DFT results

bcc Mo, +1.6% biaxial strain in the (110) plane by PBEsol -> electron-phonon resistivity at 300 K 5.7 μΩ cm; vs observed: unstrained Mo (Im-3m): resistivity = 5.2 μΩ cm (293 K)
AlGa3P4 (R3m) by r2SCAN (remark: without LO-TO splitting) -> ω_max(Γ) 455 1/cm
Zn4BeS4Te (R3m) by r2SCAN -> volume per atom 20.2 Å3/atom
skippenite (Bi2Se2Te) (R-3m), -1.5% biaxial strain in the (0001) plane by rVV10 -> volume per atom 31.5 Å3/atom; vs observed: unstrained Bi2Se2Te (R-3m): volume = 29.43 Å³/atom (diffraction)
ZnSiN2 (R3m) by PBEsol (remark: doubtful) -> low-frequency dielectric constant 10.7
As4SiS8 (F-43m), at 2 GPa by PBEsol -> wavenumber of the lowest-lying optical phonon at the Brillouin zone centre (negative if imaginary) 65.02 1/cm, mean high-frequency relative permittivity 11.76, direction-averaged n(0) 3.429, refractive index difference n_e − n_o 0.000
H2Sb2ZrO6 (P-3m1) by LDA (remark: doubtful: it relaxed to a cell whose proportions differ from the given one's by over 8%) -> volume per atom 13.9 Å3/atom
RuNbO4 (Cmmm) by HSE06 (remark: doubtful: the cells may be in different spin or electronic states, so their differences needn't come from the stated change; without LO-TO splitting) -> ω_max(Γ) 772 1/cm